| Compound | Space group | System | Theory | Remark | Result | expt. |
|---|---|---|---|---|---|---|
| Ti5Al | Cmmm | (001) plane strained biaxially by +0.8% | r2SCAN | - | volume per atom 17.0 A^3/atom | - |
| monoclinic zirconia | - | [100]–[010] shear strain: +6.75% | vdW-DF2 | - | electron band mass 2.18 m_0 | - |
| α-Al4SiC4 | - | -3% biaxial strain parallel to (0001), zero out-of-plane strain | MS2 | - | computed bandgap 1.24 eV | unstrained Al4SiC4 (hexagonal wurtzite-type Al4SiC4, P63mc): band gap 2.5 eV (phase modulated spectroscopic ellipsometry) |
| Nb5MoCo4 | P4/mmm | - | r2SCAN | doubtful: a missing or small moment may come from starting with too little spin, or none | ρ_calc 9.082 g/cm³; average nearest-neighbour interatomic distance 2.660 Å; a-axis lattice constant 3.197 Å; lattice parameter c 14.24 Å; mean bond length between the Co site and its 14 nearest neighbours 2.830 Å | - |
| C16H4I4N4 | P-1 | - | r2SCAN+D3(BJ) | - | E_form 0.18 eV atom⁻¹ | - |
| AgSn | Cmmm | - | WC | doubtful | density of states N(E) averaged over approximately EF ± 0.2 eV 0.423 states/eV per atom | - |
| NbW4 | I4/m | - | PET-OMat-S (machine-learned potential) | - | bulk modulus B0 268 GPa | - |
| HfWTi2Si4 | Pmm2 | pressure: 3 GPa | r2SCAN | - | a-axis lattice constant 3.042 Å; b 8.166 Å; lattice parameter c 4.879 Å; ρ_calc 7.815 g/cm³; average nearest-neighbour interatomic distance 2.611 Å; d_min(Ti–first shell) 2.574 Å | - |